DFT results

At the PET-OMat-S (machine-learned potential) level, a (110)-oriented In₅La₄Y surface (P4/mmm) (8.1 Å film) (remark: doubtful: the cell's symmetry or starting geometry may have kept it from a lower structure) shows a surface energy σ of 0.75 J m-2.
According to GGA-PBEsol, Mg₃Pd₂Pt (P4/mmm) has a V/N of 15.4 Å3/atom.
At the BEEF-vdW level, BiSiTe₃ (P-31m) shows an electron effective mass of 0.15 mₑ.
According to HSE, lanthanum stannate pyrochlore has a theoretical maximum gap around the Fermi energy of 4.399 eV and a theoretical highest occupied to lowest unoccupied eigenvalue gap of 4.399 eV. When it is measured, the band gap is 4.3 eV (pyrochlore).
According to r²SCAN+rVV10, a Ti_In center in indium monophosphide (InP) (1 in 16) has a net spin magnetic moment per cell of 1 μB and a highest spin moment of any atom of 0.765 μB.
According to GGA-PBEsol, Ag₂Au₇Cu (Pm) has a V/N of 16.4 Å3/atom.
According to r²SCAN, AlAu₂Ti (Fm-3m) has a length of lattice vector a of 6.412 angstrom, a density of 11.81 g cm⁻³, a mean nearest-neighbor separation of 2.776 angstrom and a separation of the closest pair of atoms of 2.776 angstrom.
According to SCAN, AsAuKNaO₄ (I-4) has a theoretical VBM–CBM gap of 0.60 eV.
At the DFT-LDA level, a V_As (q = 0) center in B2 uranium monoarsenide (32-atom cell, As-rich) (remark: doubtful: it includes the strain energy of another functional's geometry) shows a defect formation enthalpy ΔHf of 3.02 eV.
At the HSE03 level, a (100) slab of potassium manganese trichloride (KMnCl₃) (P4/mbm) (6.9 Å film) (remark: not the ground state) shows a valence band maximum below the vacuum level of 6.32 eV.
At the GGA-PBEsol level, IrRh₂S₈ (P-1) shows a V/N of 16.1 Å3/atom.
According to GGA-PBEsol, Ba2Pt2Au2BiAsSb2 (Pm) has a near-Fermi-level density of states (DOS, window half-width ≈ 0.4 eV) of 0.342 states/eV per atom and a BaPtAuBiSb–BaPtAuAsSb mixing energy (P21/m endmembers as reference) of 8.791 meV/atom.
At the RPA@r²SCAN level, MgCu3O4 (Pm-3m) (remark: doubtful: the cell and its end members may not have kept one structure) shows a MgO–CuO mixing energy (Fm-3m endmembers as reference) of -2.428 meV/atom.
According to mBEEF, scandium orthoniobate (ScNbO₄) (Pnc2) has a theoretical maximum gap around the Fermi energy of 3.808 eV and a theoretical highest occupied to lowest unoccupied eigenvalue gap of 3.808 eV. Experiment gives ScNbO4 (P2/c) an optical gap of 4.8 eV (from a fit with excitons, not a Tauc plot, at room temperature, by diffuse reflectance, on a powder).
At the GGA-PBEsol level, CoZn₄Zr (Pmma) shows a B0 of 125 GPa.
At the r²SCAN+D3(BJ) level, the (010) surface of Ba2CaUO6 (P21/c) (12.2 Å film) shows a theoretical lowest direct band-gap energy E_dir of 1.594 eV.
At the rVV10 level, VSnS2Se2 (Pm) shows a near-Fermi-level density of states (DOS, window half-width ≈ 0.4 eV) of 0.545 states/eV per atom, a spin polarization near EF of 41.53 % and a highest spin moment of any atom of 0.846 μB.
According to vdW-DF-cx, the (110) surface of Ag2PdSnF8 (P-1) (7.5 Å film) has a valence band maximum below the vacuum level of 6.59 eV.
According to r²SCAN, a (010)-oriented Al₂Au₅Zn₂ surface (C2/m) (4.4 Å film) has a theoretical VBM–CBM gap of 0.00 eV.
At the WC level, Al₄As₂CdPSbSe (Pm) (remark: doubtful: it includes the strain energy of another functional's geometry) shows a ΔEf of -0.42 eV per atom.
At the DFT-LDA level, a (110)-oriented Ba₂Ir₃O₈ surface (C2/m) (5.6 Å film) shows a near-Fermi-level density of states (DOS, window half-width ≈ 0.2 eV) of 0.509 states/eV per atom.
At the r²SCAN level, HfPt₉Sn₂ (P4/mmm) shows a near-Fermi-level density of states (DOS, window half-width ≈ 0.4 eV) of 0.293 states/eV per atom.
According to SCAN+rVV10, a (110)-oriented PdSrTe surface (I4₁md) (4.7 Å film) (remark: doubtful: it includes the strain energy of another functional's geometry) has a surface energy σ of 0.69 J m-2.
According to PET-OMat-S (machine-learned potential), a Ga_Mg (q = 0) center in Ga₂MgO₆Sn (P-3m1) (40-atom cell, from the pure elements) (remark: doubtful: it relaxed to a cell whose proportions differ from the given one's by over 8%) has a defect formation enthalpy ΔHf of 1.34 eV.
At the r²SCAN level, a V_Mn (q = 0) center in AlHfMn₄ (F-43m) (24-atom cell) (remark: doubtful) shows a near-Fermi-level density of states (DOS, window half-width ≈ 0.4 eV) of 0.812 states/eV per atom, a spin polarization near EF of -17.79 %, a net spin magnetic moment per cell of 16.11 μB and a highest spin moment of any atom of 2.746 μB.
At the GGA-PBEsol level, a (101)-oriented B₂BaIr₂ surface (I4/mmm) (11.1 Å film) shows a workfunction of 4.40 eV.
At the r²SCAN+rVV10 level, a two-dimensional crystal of AlNi₅Se₂ (I4/mmm) (2 layers) shows a workfunction of 4.95 eV.
At the evGW0@r²SCAN level, a V_Hf (q = 0) center in hafnium zirconate (HfZrO₄) (I4₁md) (24-atom cell) shows a theoretical maximum gap around the Fermi energy of 2.483 eV and a theoretical highest occupied to lowest unoccupied eigenvalue gap of 2.190 eV.
At the HSE level, the (100) surface of BaMg2Ga6 (Immm) (6.5 Å film) (remark: doubtful: it includes the strain energy of another functional's geometry) shows a surface energy σ of 0.78 J m-2.
According to PET-OMat-S (machine-learned potential), Co₉LaMg₂ (R-3m) (remark: doubtful: the cell is unstable against strain in DFT) has a B0 of 111 GPa.
According to GGA-PBEsol, a Sn_In center in In₄PdZn (P4/mmm) (1 in 16) has a near-Fermi-level density of states (DOS, window half-width ≈ 0.4 eV) of 0.342 states/eV per atom.
According to r²SCAN, a V_Mg (q = 0) center in GaMg₆O₈ (Fm-3m) (30-atom cell) has a near-Fermi-level density of states (DOS, window half-width ≈ 0.4 eV) of 0.732 states/eV per atom.